{"compound": "BaTiO3", "space_group": "Amm2, #38", "system": "uniaxial strain ε = +1.5% along [010]", "method": "DFT-PBEsol", "lattice parameter along the a axis [Å]": 3.938, "unit cell dimension b [Å]": 5.769, "unit-cell edge length c [Å]": 5.720, "mass density [g/cm^3]": 5.959, "mean nearest-neighbour distance [Å]": 2.062, "shortest center-to-vertex distance in the O coordination polyhedron [Å]": 1.860, "lab value": "BaTiO3 (Amm2): a = 3.984, b = 5.674, c = 5.692 Å (diffraction, on the paper's own axes); unstrained BaTiO3 (P4mm): density 6 g/cm³ (300 K)"}
{"compound": "rutile (TiO2)", "system": "pressurized to 7.5 GPa", "method": "DFT-HSE06", "calculated direct gap Eg,dir [eV]": 3.373, "lab value": "TiO2 (rutile, P42/mnm) at ambient pressure: smallest direct gap 3.2 eV"}
{"compound": "3R-TaS2", "space_group": "R3m", "method": "DFT (LDA)", "elastic constant C13 [GPa]": 13.73, "elastic constant C33 [GPa]": 72.19, "elastic constant C44 [GPa]": 17.45, "Poisson's ratio (Hill)": 0.253}
{"compound": "Cr3GaO", "space_group": "Pm-3m", "system": "at 5 GPa", "method": "SevenNet-l3i5 (machine-learned potential)", "average volume per atom [Å³/atom]": 10}
{"compound": "wurtzite AlN", "space_group": "P6_3mc, #186", "system": "pressurized to 3 GPa", "method": "MEAM (force field)", "average volume per atom [Å³/atom]": 10, "lab value": "AlN (P63mc) at ambient pressure: volume 10.43 Å³/atom (diffraction)"}
{"compound": "ScPb2BiO6", "space_group": "Fm-3m, #225", "method": "DFT-PBEsol", "lowest zone-center optical phonon frequency (negative if imaginary) [1/cm]": -183.8}
{"compound": "PbSiGe2", "space_group": "P3m1, #156", "system": "pressurized to 6 GPa", "method": "PET-MAD-S 1.6 (machine-learned potential)", "average volume per atom [Å³/atom]": 24}
{"compound": "Ag3CrO3", "space_group": "P4_2/mnm, #136", "method": "DFT-r2SCAN", "magnetization M [Bohr magnetons per atom]": 0.4}
{"compound": "Nb6AlAs", "space_group": "Pm-3, #200", "method": "DFT-PBEsol", "average volume per atom [Å³/atom]": 17}
{"compound": "ordered Zr0.5Ti0.5N", "space_group": "P4/mmm, #123", "method": "DFT-PBE", "remark": "doubtful: it includes the strain energy of another functional's geometry", "ΔE relative to C2/m [meV/atom]": 14.36}
{"compound": "HfTi2N3", "space_group": "I4/mmm, #139", "system": "biaxially strained by +2.4% in the (100) plane", "method": "SevenNet-0 (machine-learned potential)", "average volume per atom [Å³/atom]": 11}
{"compound": "Pb2FeTaO6", "space_group": "P4/mmm, #123", "system": "biaxially strained by +2% in the (100) plane", "method": "DFT-PBE", "average volume per atom [Å³/atom]": 13}
{"compound": "HfSTe", "system": "2D slab", "method": "DFT-PBEsol", "WF [eV]": 5.0}
{"compound": "Mn9Ni3O16", "space_group": "C2, #5", "method": "PBE+U", "magnetization M [Bohr magnetons per atom]": 0.1}
{"compound": "Cu3Au-type Ag3Au", "method": "AM05", "bulk modulus B [GPa]": 121}
{"compound": "IrCo6", "space_group": "Cmcm, #63", "method": "DFT-r2SCAN", "remark": "doubtful: it includes the strain energy of another functional's geometry", "formation enthalpy [eV/atom]": 0.2}
{"compound": "Ni3Au4", "space_group": "Cm, #8", "system": "FM ordering", "method": "WC", "magnetization M [Bohr magnetons per atom]": 0.2}
{"compound": "InAl5PAs5", "space_group": "Cm, #8", "method": "MACE-MPA-0 (machine-learned potential)", "GH [GPa]": 33.16, "polycrystalline Young's modulus (Hill) [GPa]": 87.17, "Poisson's ratio (Hill)": 0.315, "calculated Vickers hardness (empirical relation) [GPa]": 5.007, "speed of sound (longitudinal, polycrystalline) [km s⁻¹]": 5.665, "polycrystalline transverse sound velocity [km s⁻¹]": 2.946}
{"compound": "GaGe2SbS5", "system": "2D slab", "method": "AM05", "remark": "doubtful", "electron effective mass [m_0]": 0.90}
{"compound": "ordered CdS0.5Se0.5", "space_group": "P3m1, #156", "system": "lattice parameters set to Hg2SSe values", "method": "DFT-PBEsol", "GH [GPa]": 16.74, "polycrystalline Young's modulus (Hill) [GPa]": 45.11, "elastic constant C11 [GPa]": 72.81, "elastic constant C12 [GPa]": 40.08, "elastic constant C13 [GPa]": 33.59}
{"compound": "InGa2N3", "space_group": "P6_3mc, #186", "system": "-1.5% equibiaxial strain in (0001), other strain components zero", "method": "DFT-PBE", "electron effective mass [m_0]": 0.08}
{"compound": "TiOF", "space_group": "R-3m, #166", "method": "DFT-PBE", "magnetization M [Bohr magnetons per atom]": 0.3}
{"compound": "ordered PtS0.2SeTe0.8", "space_group": "P3m1, #156", "system": "biaxially strained by -1% in the (0001) plane", "method": "PBE+D3(BJ)", "lattice parameter along the a axis [Å]": 3.838, "unit-cell edge length c [Å]": 24.70, "mass density [g/cm^3]": 10.08, "mean nearest-neighbour distance [Å]": 2.571, "shortest center-to-vertex distance in the Pt coordination polyhedron [Å]": 2.501, "longest Pt bond length in the first coordination shell [Å]": 2.636}
{"compound": "GeVCSn", "space_group": "R3m, #160", "method": "r²SCAN+rVV10", "average vF [10⁵ m/s]": 5.900}